{"compound": "metallic silver", "system": "(0001)-oriented film, ~14 Å thick, outermost Ag replaced by Rh", "method": "PW91", "remark": "doubtful", "largest spin moment on one atom [μB]": 0.672}
{"compound": "TiTa2NbO8", "space_group": "Imm2", "method": "PBEsol", "remark": "doubtful", "largest spin moment on one atom [μB]": 0.220}
{"compound": "NiFeO2", "space_group": "No. 123", "method": "PW91", "largest spin moment on one atom [μB]": 3.674}
{"compound": "MnFeCo", "space_group": "I4mm", "system": "(100) surface, 7.0 Å film", "method": "PBEsol", "remark": "doubtful", "largest spin moment on one atom [μB]": 3.676}
{"compound": "Al4CuCdO8", "space_group": "No. 216", "method": "PBE", "largest spin moment on one atom [μB]": 0.597}
{"compound": "zinc thioindate", "space_group": "No. 227", "system": "neutral In vacancy defect, 28-atom supercell", "method": "LDA", "largest spin moment on one atom [μB]": 0.094}
{"compound": "H4AsF", "space_group": "No. 186", "system": "Se atom occupying a F lattice site, 1/6 substitution", "method": "PBE", "remark": "doubtful", "largest spin moment on one atom [μB]": 0.098}
{"compound": "GeSiN2O", "space_group": "Cm", "system": "neutral Si vacancy, under -2.25% of biaxial strain in the (100) plane (on the ordered crystal's own axes), 30-atom cell", "method": "PBEsol", "remark": "doubtful", "largest spin moment on one atom [μB]": 0.701}
{"compound": "VOCl", "space_group": "Pmmn", "system": "sheet, 1 layer", "method": "r2SCAN+rVV10", "largest spin moment on one atom [μB]": 1.512}
{"compound": "SnFe2MgO6", "space_group": "No. 146", "method": "PBEsol", "largest spin moment on one atom [μB]": 3.657}
{"compound": "ordered Mg0.5Hg0.5I2", "space_group": "No. 11", "system": "neutral antisite I on the Hg sublattice, 24-atom supercell", "method": "PBE+D3", "largest spin moment on one atom [μB]": 0.296}
{"compound": "Ga4Sc12CN15", "space_group": "No. 160", "method": "PBEsol", "remark": "doubtful: the moment doesn't fit the electron count, so bands are partly filled on this k-mesh", "largest spin moment on one atom [μB]": 0.132}
{"compound": "rutile-type nickelous fluoride", "experiment": "ordered moment 2 μB (tetragonal, for Ni, 23 K)", "method": "BLYP", "remark": "not the ground state", "largest spin moment on one atom [μB]": 1.711}
{"compound": "ordered MnS0.5Se0.5", "space_group": "No. 166", "method": "PBEsol+U", "largest spin moment on one atom [μB]": 4.420}
{"compound": "FeTa2O6", "space_group": "P42/mnm", "system": "(100) surface, 7.2 Å film", "method": "r2SCAN", "largest spin moment on one atom [μB]": 3.662}
{"compound": "Bi2MnSe2Te2", "space_group": "No. 166", "system": "isolated sheet, 1 layer thick", "method": "LDA", "largest spin moment on one atom [μB]": 4.359}
{"compound": "AlFeBi2O6", "space_group": "No. 146", "method": "r2SCAN", "remark": "not the ground state", "largest spin moment on one atom [μB]": 4.095}
{"compound": "Mn2CeGe2", "space_group": "No. 139", "system": "neutral Ce vacancy defect, 25-atom supercell", "method": "PBEsol", "largest spin moment on one atom [μB]": 2.074}
{"compound": "CdSnF6", "space_group": "R-3", "system": "neutral Cd-on-Sn antisite, under +1.2% of biaxial strain in the (0001) plane, 32-atom cell", "method": "PBE", "largest spin moment on one atom [μB]": 0.283}
{"compound": "boron monophosphide", "space_group": "No. 194", "system": "Si atom occupying a P lattice site, 1/18 substitution", "method": "r2SCAN", "largest spin moment on one atom [μB]": 0.071}
{"compound": "ordered LiTa0.5Nb0.5O3", "space_group": "No. 146", "system": "neutral antisite Nb on the Li sublattice (site 1 of 2), 40-atom supercell", "method": "PBE", "remark": "doubtful", "largest spin moment on one atom [μB]": 0.875}
{"compound": "Ca2Mn3O8", "space_group": "C2/m", "experiment": "ordered moment 2.5 μB (for Mn, give or take 0.2, the larger of two Mn sites' moments, at 4 K, by neutron diffraction, on a powder)", "method": "PBE+U", "remark": "not the ground state", "largest spin moment on one atom [μB]": 3.111}
{"compound": "GaSi11N16", "space_group": "No. 6", "method": "r2SCAN", "remark": "doubtful: the moment doesn't fit the electron count, so bands are partly filled on this k-mesh", "largest spin moment on one atom [μB]": 0.176}
{"compound": "SnVSe4", "space_group": "No. 10", "system": "isolated sheet, 1 layer thick", "method": "PBE", "remark": "doubtful", "largest spin moment on one atom [μB]": 1.210}
{"compound": "Mo2NbVO10", "space_group": "No. 99", "method": "MS2", "largest spin moment on one atom [μB]": 0.827}
{"compound": "beta-trilithium antimonide", "system": "neutral interstitial H atom, 32-atom supercell", "method": "r2SCAN", "largest spin moment on one atom [μB]": 0.155}
{"compound": "rubidium manganese tribromide(10-10)", "space_group": "No. 194", "system": "13.2 Å thick", "method": "PBE", "largest spin moment on one atom [μB]": 4.306}
{"compound": "antiperovskite GaMn3C", "experiment": "ordered moment 1.54 μB (powder, for Mn, 150 K, neutron diffraction)", "method": "PBE", "largest spin moment on one atom [μB]": 1.367}
{"compound": "CeAsS", "space_group": "No. 129", "method": "revPBE", "largest spin moment on one atom [μB]": 0.670}
{"compound": "indium gallium zinc oxide", "space_group": "No. 160", "system": "Cd atom occupying a Ga lattice site, 1/4 substitution", "method": "PBEsol", "largest spin moment on one atom [μB]": 0.191}
{"compound": "MoGeO4(010)", "space_group": "No. 65", "system": "13.4 Å thick", "method": "PBE", "remark": "not the ground state", "largest spin moment on one atom [μB]": 1.205}
{"compound": "AuFeCr2Te6", "space_group": "R3", "method": "HSE06", "largest spin moment on one atom [μB]": 3.599}